First-principles data

According to HSE06, a neutral Sb-on-Ga antisite (next to 2 P and 2 Sb) in In3Ga3P2Sb4 (Cm) (36-atom supercell) has a DOS near E_F (about ±0.4 eV) of 0.039 states/eV per atom. According to r2SCAN, the (0 0 1) Nb5Ru6Pt surface (Immm) (6.3 Å thin film) has a work function φ of 4.7 eV. At the MS1 level, a neutral Hg-site vacancy in RhHg2 (P4/mmm) (24-atom host supercell, Rh-rich regime) (remark: doubtful: it includes the strain energy of another functional's geometry) shows a ΔE_f of 1.9 eV. According to HSE06+D3(BJ), a sheet of Hf2VS4Te2 (C2/m) (1 layer) (remark: doubtful: it includes the strain energy of another functional's geometry) has a heat of formation of -1.2 eV atom⁻¹. At the PBEsol level, substitutional Sn on the As site in ordered CoAs0.25Sb0.75 (Pmm2) (sublattice concentration 1/4) shows a DOS near E_F (about ±0.4 eV) of 0.713 states/eV per atom. According to r²SCAN+rVV10, W2NCl8 (P-1) has a DOS near E_F (about ±0.4 eV) of 0.494 states/eV per atom. At the HSE06 level, substitutional Co on the Ni site (10-fold site) in PtPd3Ni4Si8 (Pm) (sublattice concentration 1/8) shows an energy of substitution of 0.2 eV. At the PBEsol level, the (0 1 0) SrNiF4 surface (Cmc21) (14.3 Å thin film) (remark: not the ground state) shows a VBM depth below vacuum of 5.5 eV. At the rVV10 level, substitutional Hf on the Ti site in 1T-TiS2 (P-3m1) (sublattice concentration 1/9) shows a DOS near E_F (about ±0.4 eV) of 0.225 states/eV per atom. At the r2SCAN level, a sheet of HfTiSSe3 shows a lattice parameter a of 3.642 Å, a b-axis lattice constant of 6.303 Å and a vertical height h between the lowest and highest atoms of 3.151 Å. According to optB88-vdW, TiRh2Sn (Immm) has a computed energy band gap of 0.0 eV. At the HSE06 level, the (11-20) surface of Co2NiCu (P3m1) (3.7 Å film) (remark: doubtful: it includes the strain energy of another functional's geometry) shows a γ_surf of 1.6 J/m2. At the WC level, the (10-10) Ca2Pd6Ge3 surface (P-62m) (12.6 Å thin film) shows a work function φ of 3.4 eV. According to OFR2, a neutral vanadium-site vacancy (next to 8 Ru and 6 V) in V5Ru6Si (Cmmm) (36-atom supercell) has a DOS near E_F (about ±0.4 eV) of 0.918 states/eV per atom. At the optB86b-vdW level, the (1 0 0) MgAg2TiSe4 surface (I-4) (14.8 Å thin film) shows an electron affinity of 5.3 eV. According to PBEsol, SnHg3Se4 (I-42m) (remark: doubtful: the cell is unstable against strain in DFT) has a C11 of 51.04 GPa, a C12 of 44.51 GPa, a C13 of 42.48 GPa, a C33 of 53.08 GPa and a C44 of -7.28 GPa. At the PBEsol level, Fe2Pt (I41/amd) shows a lattice parameter a of 3.687 Å, a cell length c of 22.58 Å, a ρ_calc of 13.28 g/cc, a nearest-neighbor distance averaged over all atoms of 2.598 Å and a shortest interatomic distance of 2.593 Å. According to GAM, Sc4SiTe3 (I4/mmm) has a DOS near E_F (about ±0.2 eV) of 0.476 states/eV per atom. At the r2SCAN level, the (10-10) Nb2W4Mo3 surface (P-3m1) (7.8 Å thin film) shows a nearest-neighbor distance averaged over all atoms of 2.623 Å, a z_max − z_min of the slab's atomic positions of 6.398 Å and a shortest interatomic distance of 2.546 Å. At the r2SCAN level, the (1 0 0) TiTa2W2Mo4 surface (C2/m) (6.4 Å thin film) shows a DOS near E_F (about ±0.2 eV) of 0.788 states/eV per atom. At the r2SCAN level, the (110) surface of TaPd2Zn (P4/mmm) (8.0 Å film) shows a DOS near E_F (about ±0.2 eV) of 0.624 states/eV per atom. At the HSEsol level, the (0 1 0) Ga3NP2 surface (Imm2) (10.9 Å thin film) shows an electron affinity of 4.6 eV. At the r2SCAN level, a neutral Co-site vacancy (8-fold site) in Ti2Co4Al3 (P-3m1) (36-atom supercell) shows a DOS near E_F (about ±0.4 eV) of 0.409 states/eV per atom, a spin polarisation near the Fermi level of 34.08 %, a net spin magnetisation per cell of 14.85 μ_B and a maximum local spin moment of 1.415 μ_B. At the PBEsol level, a neutral Sb-on-Ga antisite (next to 4 P) in In2Ga3P3Sb2 (Cm) (30-atom supercell, referenced to the pure elements) shows a ΔE_f of 1.5 eV. At the LDA level, substitutional Nb on the Ti site in Hf2TiSiC4 (P3m1) (sublattice concentration 1/4) shows a computed largest energy gap near the Fermi level of 0.766 eV and a computed HOMO-LUMO gap of 0.000 eV. According to r2SCAN, a neutral O-site vacancy (site 7 of 8) in ordered Mg0.875Zn0.125O (Cm) (32-atom supercell, referenced to the pure elements) has a ΔE_f of 6.7 eV. According to HSE06, substitutional Zn on the In site in HfPdAgIn (F-43m) (sublattice concentration 1/8) (remark: doubtful) has an energy of substitution of 0.4 eV. At the vdW-DF2 level, SrAuP (I-4m2) shows a DOS near E_F (about ±0.4 eV) of 0.207 states/eV per atom. According to r2SCAN, the (10-11) surface of Ta2NbIn2Se6 (R32) (5.1 Å film) has a DOS near E_F (about ±0.2 eV) of 0.249 states/eV per atom. At the PBEsol+SOC level, the (1 0 0) ScCoH3 surface (Cmcm) (3.4 Å thin film) shows an electron affinity of 2.7 eV. According to HSE06, BaPdCl4 (Pbcn) has a mean atomic volume of 28 Å^3/atom. Experiment gives it a volume of 27.02 Å³/atom (diffraction). At the HSEsol level, a sheet of WOF3 (Cmcm) (1 layer) shows a computed energy band gap of 0.0 eV.